Formula	Symmetry	Case	Theory	Cell volume per atom [A^3/atom]	lab value
Li6OTe2	Fm-3m	-	r2SCAN meta-GGA	17.5	-
Cd3Mg2S4Te	No. 160	-	HSE06 hybrid DFT	26.3	-
CdIn2O4	P-42m	-	B3LYP	18.1	CdIn2O4 (Fd-3m): volume 13.75 Å³/atom (diffraction)
trigold nitride	No. 221	-	DFT-LDA	19.0	-
IrPdCuGa	F-43m	at 5 GPa	r2SCAN meta-GGA	13.2	-
strontium metaplumbate	No. 148	-	HSE06 hybrid DFT	15.8	SrPbO3 (Pnma): volume 14.54 Å³/atom (diffraction)
SrAuIn2Ge	No. 107	-	DFT-LDA	23.4	-
HgScAu2Si2	No. 187	+4.5% (0001) biaxial strain	HSE06 hybrid DFT	19.1	-
AgCdSn	No. 107	-	DFT (PBEsol)	21.2	-
Zr3Mo	No. 71	-	HSE03	21.1	-
WHf2O6	C2	-	HSE06 hybrid DFT	22.7	-
NaLa2TaS6	P21/c	-	DFT (PBEsol)	22.2	-
Ta6O	C2/m	at 20 GPa	MACE-MPA-0 (machine-learned potential)	15.6	-
anticotunnite lithia	-	+0.8% [100] uniaxial strain	rigid-ion Morse (force field)	7.8	unstrained Li2O (Fm-3m): volume 8.19 Å³/atom (diffraction)
Ba2NaAuO4	No. 123	-	DFT (PBEsol)	16.4	-
Pb2CdSnS4	No. 166	-	DFT (PBEsol)	23.6	-